MoSi2-type PdTi2, +1.5% (110) biaxial strain / LDA (remark: without LO-TO splitting) / highest Γ-point phonon frequency 319 cm^-1
monoclinic TiSrO3 (P2_1/m, monoclinic), -1.5% strain applied along the [001] axis / r2SCAN (remark: without LO-TO splitting) / highest Γ-point phonon frequency 841 cm^-1; vs measured: unstrained TiSrO3 (cubic perovskite, Pm-3m): highest zone-centre phonon 546.1 cm⁻¹ (single crystal, 300 K, FTIR reflectivity)
orthorhombic ZnPd5 (Cmmm, orthorhombic) / PBEsol (remark: without LO-TO splitting) / highest Γ-point phonon frequency 226 cm^-1
hexagonal NiCo3Mo2 (P-6m2, hexagonal) / EAM (force field) (remark: without LO-TO splitting) / highest Γ-point phonon frequency 278 cm^-1
coesite (SiO2) (C2/c, monoclinic), -1% (010) biaxial strain / r2SCAN (remark: without LO-TO splitting) / highest Γ-point phonon frequency 1235 cm^-1; vs measured: unstrained SiO2 (rutile (stishovite), P42/mnm): highest zone-centre phonon 967 cm⁻¹ (Raman scattering)
monoclinic YScSe3 (P2_1/m, monoclinic) / HSE06 (remark: without LO-TO splitting) / highest Γ-point phonon frequency 298 cm^-1
rhombohedral ordered In0.75Al0.25As (R3m, rhombohedral), [11-20] axis strained by +2.4%, remaining dimensions unchanged / PBEsol (remark: without LO-TO splitting) / highest Γ-point phonon frequency 343 cm^-1
Cl3F (Cmc21), at 8 GPa / r2SCAN+D3(BJ) (remark: without LO-TO splitting) / highest Γ-point phonon frequency 489 cm^-1
chalcopyrite CdSnP2 (I-42d), +2.25% shear strain between [001] and [100] / MACE-MPA-0 (machine-learned potential) (remark: without LO-TO splitting) / highest Γ-point phonon frequency 314 cm^-1
orthorhombic Ag2CaGeS4 (I222, orthorhombic), [100] axis strained by +1.5%, remaining dimensions unchanged / r2SCAN (remark: without LO-TO splitting) / highest Γ-point phonon frequency 382 cm^-1
tetragonal Cd2AsI (I-42d, tetragonal), at a pressure of 1 GPa / CAM-B3LYP (remark: without LO-TO splitting) / highest Γ-point phonon frequency 258 cm^-1
tetragonal SnCd3SeTe3 (P4/mmm, tetragonal) / HSE06 (remark: without LO-TO splitting) / highest Γ-point phonon frequency 147 cm^-1